Simulation summary

Q: What does CAM-B3LYP+SOC give for LaBiGa2O6 in R3?
A: The average volume per atom is 12.0 Å^3/atom.

Task: estimate the rVV10 result for selenium in C2/m, monoclinic.
Answer: ρ_calc 4.548 g/cm³, mean NN distance 2.317 angstrom, lattice parameter along the a axis 7.505 angstrom, cell parameter along the b axis 3.903 angstrom, cell parameter along the c axis 4.888 angstrom and conventional unit-cell parameter β 126.3 deg
When Se (phase not stated) is measured, the density is 4.82 g/cm³ (given as specific gravity).

Q: What does DFT-HSE06 give for BiKCsF6 in P3m1, trigonal (remark: doubtful: the average over energy may be far from the value at the Fermi level itself, and can even change the other way)?
A: The density of states N(E) averaged over approximately E_F ± 0.4 eV is 0.291 states/eV per atom.

Task: estimate the DFT-HSE06 result for ordered InAs0.25P0.25Sb0.5 in I-4, tetragonal.
Answer: calculated band gap 0.49 eV

Q: What does DFT (LDA) give for Sc3LuO6 in R-3, rhombohedral?
A: The heat of formation is -3.81 eV/atom.

Q: What does DFT-r2SCAN give for IrNb7 in I4/mmm, tetragonal (remark: without LO-TO splitting)?
A: The highest optical phonon frequency at Γ is 247 1/cm.

Task: estimate the mBJ result for AlHg2AgSe4 in I-42m, tetragonal (remark: doubtful).
Answer: directionally averaged hole effective mass (harmonic mean) 0.531 m_e

Task: estimate the PBEsol+D3 result for ordered Ba0.5Sr0.5O2 in Cmmm, orthorhombic (-0.5% (100) biaxial strain).
Answer: energy relative to the unstrained structure 0.444 meV/atom and average of the two in-plane principal stresses (tension taken as positive) -0.982 GPa

Task: estimate the MS-PBEl result for titanium mononitride in P63/mmc, hexagonal (initial structure: wurtzite).
Answer: ρλ perpendicular to the c-axis 9.717 10⁻¹⁶ Ω m², ρλ along the c-axis 7.248 10⁻¹⁶ Ω m² and total energy with respect to the NaCl-type structure 135.7 meV/atom

Task: estimate the DFT-r2SCAN result for Ag2SrSiS4 in I222, orthorhombic.
Answer: static k value 12.3

Q: What does DFT-HSE06 give for In3AlSb3As in Pmm2?
A: The average nearest-neighbor distance around Sb (CN = 4) is 2.787 angstrom.

Task: estimate the PET-MAD-S 1.6 (machine-learned potential) result for Mo6SiAs in Pm-3, cubic (remark: without LO-TO splitting).
Answer: highest optical phonon frequency at Γ 312 1/cm

Q: What does r2SCAN+D3(BJ) give for ordered Ge0.5Sn0.5SSe in Cm, monoclinic?
A: The lattice parameter along the a axis is 13.64 angstrom, the cell parameter along the b axis is 3.631 angstrom, the cell parameter along the c axis is 6.281 angstrom, the ρ_calc is 4.971 g/cm³, the mean NN distance is 2.497 angstrom and the average nearest-neighbor distance around Ge (CN = 6) is 2.512 angstrom.

Q: What does DFT-r2SCAN give for Bi2O2Se in Immm (remark: without LO-TO splitting)?
A: The highest optical phonon frequency at Γ is 338 1/cm.

Task: estimate the SevenNet-0 (machine-learned potential) result for lutetium niobate in F-43m, cubic.
Answer: average volume per atom 31.5 Å^3/atom

Task: estimate the vdW-DF2 result for Al4SnSb in P4/mmm.
Answer: calculated band gap 0.00 eV

Q: What does DFT-PBEsol give for Zr2CN in R-3m, rhombohedral?
A: The density of states N(E) averaged over approximately E_F ± 0.2 eV is 0.254 states/eV per atom, the Fermi velocity averaged over the Fermi surface is 8.208 10⁵ m/s, the G_H is 181.4 GPa, the E_Hill is 439.0 GPa, the C11 is 490.5 GPa and the C12 is 126.5 GPa.

Q: What does DFT-HSE06 give for RhCuNa2Cl6 in R3, rhombohedral?
A: The ρ_calc is 2.971 g/cm³, the mean NN distance is 2.390 angstrom, the lattice parameter along the a axis is 6.624 angstrom and the average of the 6 shortest interatomic distances from the Cu site is 2.924 angstrom.

Task: estimate the PET-OMAD-S (machine-learned potential) result for BiAgSF2 in Cmcm, orthorhombic.
Answer: average volume per atom 19.4 Å^3/atom

Task: estimate the MACE-MPA-0 (machine-learned potential) result for Rb3SbTe3 in R3m.
Answer: bulk modulus B_0 10 GPa

Q: What does Stillinger-Weber (force field) give for zinc-blende mercuric telluride (-1.5% (001) biaxial strain)?
A: The average volume per atom is 33.3 Å^3/atom.
In the lab, unstrained HgTe (F-43m) shows a volume of 33.70 Å³/atom (diffraction).

Task: estimate the PBEsol+DMFT result for Sc2Co2Al in Immm.
Answer: largest persistent d-electron local moment in the paramagnet 0.161 μ_B, maximum equal-time d-shell moment 1.402 μ_B and QP mass enhancement 1.221

Q: What does DFT-r2SCAN give for IrKCs2O6 in Fm-3m, cubic (remark: doubtful)?
A: The directionally averaged hole effective mass (harmonic mean) is 5.375 m_e.

Q: What does DFT-HSE06 give for Ga2Gd6CO in Fm-3m, cubic?
A: The average volume per atom is 22.8 Å^3/atom.